{"formula": "PtSnTe4", "sg": "P2/m, monoclinic", "xc": "rev-vdW-DF2", "electronic DOS in a window of about ±0.2 eV centered on the Fermi energy [states/eV per atom]": 0.388}
{"formula": "Au2Ni3Sb2", "sg": "Cm, monoclinic", "xc": "MACE-MPA-0 (machine-learned potential)", "cell volume per atom [A^3/atom]": 17}
{"formula": "MgO2Zn", "sg": "P3m1, trigonal", "case": "+2% (10-10) biaxial strain, out-of-plane dimension fixed", "xc": "DFT (PBEsol)", "electron effective mass [m0]": 0.23}
{"formula": "Ag", "xc": "DFT (PBE)", "bulk elastic modulus [GPa]": 91, "experimental value": "bulk modulus = 105 GPa"}
{"formula": "INaPb2Se6", "sg": "Fm-3m, cubic", "xc": "DFT (r2SCAN)", "electronic DOS in a window of about ±0.2 eV centered on the Fermi energy [states/eV per atom]": 0.809}
{"formula": "Al3B2N6Y", "sg": "Cm, monoclinic", "xc": "DFT (LDA)", "ΔEf [eV/atom]": -1.4}
{"formula": "Tl4PbTe3", "sg": "I4/mcm", "case": "+2.25% biaxial strain in the (001) plane, other dimensions held", "xc": "PBE0", "calculated minimum direct energy gap [eV]": 1.295, "experimental value": "unstrained Tl4PbTe3 (tetragonal, I4/mcm): band gap = 0.19 eV (single crystal, ellipsometry / UV-vis diffuse reflectance)"}
{"formula": "CdO3Zn2", "sg": "Cmc21, orthorhombic", "xc": "DFT (PBE)", "calculated minimum direct energy gap [eV]": 0.222}
{"formula": "GeN4Pb2Zr", "sg": "Cm, monoclinic", "xc": "HSE06@PBE", "calculated band gap [eV]": 2.5}
{"formula": "β-HgS", "sg": "F-43m, cubic", "xc": "rVV10", "remark": "without LO-TO splitting", "highest-frequency Γ mode without LO–TO splitting [cm^-1]": 156, "experimental value": "HgS (F-43m): highest zone-centre phonon = 177 cm⁻¹ (film, optical spectra)"}
{"formula": "rock-salt NV", "sg": "Fm-3m, cubic", "xc": "DFT (PBE)", "electronic DOS in a window of about ±0.2 eV centered on the Fermi energy [states/eV per atom]": 0.850, "GH [GPa]": 161.4, "Young's modulus E in the Hill approximation [GPa]": 413.8, "elastic stiffness constant C12 [GPa]": 164.2, "elastic stiffness constant C44 [GPa]": 128.0, "ν (Hill average)": 0.282, "experimental value": "shear modulus = 159 GPa (isotropic average), Young's modulus = 380 GPa (cubic, 298 K); NV (Fm-3m): C44 = 133 GPa (film, line-focus acoustic microscopy), Poisson's ratio = 0.256 (film, VRH average of measured elastic constants); NV (cubic, Fm-3m): C12 = 142 GPa (epitaxial single-crystal film on MgO(001), 2.6 um thick, SAW velocity directional variation)"}
{"formula": "CaO6Ti3", "sg": "P4/mmm, tetragonal", "xc": "DFT (PBEsol)", "calculated band gap [eV]": 0.0}
{"formula": "AlAsBSb", "sg": "Pmm2, orthorhombic", "case": "uniaxial [010] strain of +0.5%", "xc": "DFT (PBEsol)", "electronic DOS in a window of about ±0.2 eV centered on the Fermi energy [states/eV per atom]": 0.068, "ΔE vs. the undeformed cell [meV per atom]": 0.199, "uniaxial normal stress (compression negative) [GPa]": 0.699}
{"formula": "Al2CuO4", "sg": "Fd-3m, cubic", "case": "same cell size and shape as CuGa2O4", "xc": "hybrid DFT (HSE06)", "calculated band gap [eV]": 0.0}
{"formula": "CdCl2", "sg": "P-4m2, tetragonal", "xc": "MACE-MPA-0+D3(BJ) (machine-learned potential)", "ΔEf [eV/atom]": -1.2, "experimental value": "CdCl2 (R-3m): formation enthalpy = -389 kJ/mol (298 K)"}
{"formula": "In3O6Sc", "sg": "R3, rhombohedral", "xc": "HSEsol", "calculated band gap [eV]": 3.4}
{"formula": "Fe2PdRu", "sg": "P4/mmm, tetragonal", "xc": "DFT (PBEsol)", "remark": "doubtful", "ΔEf [eV/atom]": 0.2}
{"formula": "Hf2SnSiO8", "sg": "I-4m2", "case": "-2% biaxial strain in the (100) plane", "xc": "DFT (PBE)", "average of the two in-plane principal stresses (tension taken as positive) [GPa]": -9.319}
{"formula": "CCl4OSc4", "case": "2D sheet, biaxially strained in plane by +0.75%", "xc": "PET-MAD-S 1.6 (machine-learned potential)", "ΔE vs. the undeformed cell [meV per atom]": 1.065, "avg. in-plane σ2D (tension > 0) [N/m]": 1.156}
{"formula": "B4ReTc", "sg": "C2/m, monoclinic", "case": "+1.5% (001) biaxial strain, out-of-plane dimension fixed", "xc": "DFT (PBEsol)", "electronic DOS in a window of about ±0.4 eV centered on the Fermi energy [states/eV per atom]": 0.228, "ΔE vs. the undeformed cell [meV per atom]": 11.00, "average of the two in-plane principal stresses (tension taken as positive) [GPa]": 12.95}
{"formula": "Ba2GaO6Ta", "sg": "P4/mmm, tetragonal", "xc": "DFT (PBE)", "bulk elastic modulus [GPa]": 144}
{"formula": "SiO2", "sg": "Pna21", "xc": "HSE06@PBE", "calculated band gap [eV]": 7.4, "experimental value": "SiO2 (amorphous, fused silica): band gap = 9.0 eV (298 K)"}
{"formula": "AlGaLi2O4", "sg": "C2221, orthorhombic", "case": "(001)-plane biaxial strain: -2%", "xc": "DFT (PBE)", "maximum first-shell bond length around lithium [Å]": 2.041, "strain perpendicular to the (001) plane [%]": 1.751}
{"formula": "O6PbSr2Ti", "sg": "Fm-3m, cubic", "xc": "DFT (PBEsol)", "bulk elastic modulus [GPa]": 153}